First-principles data

[PET-OMat-S (machine-learned potential)] Ge3Sn [Cm, No. 8]: volume = 27.0 Å³/atom
[DFT-LDA] TaWMoP3 [Cm], -3% biaxial strain in the (100) plane: density of states within about 0.2 eV of the Fermi level = 0.466 states/eV per atom
[LAK] NiAs-type MoN [P63/mmc]: energy of formation = -0.39 eV/atom; vs expt.: MoN (phase not stated): formation enthalpy = -70 kJ/mol
[PW91] β-cristobalite SiO2 [I-42d], +0.5% biaxial strain in the (001) plane: computed smallest direct gap = 5.744 eV; vs expt.: unstrained SiO2 (P42/mnm): optical gap = 8.75 eV (single crystal, 290 K, optical absorption threshold)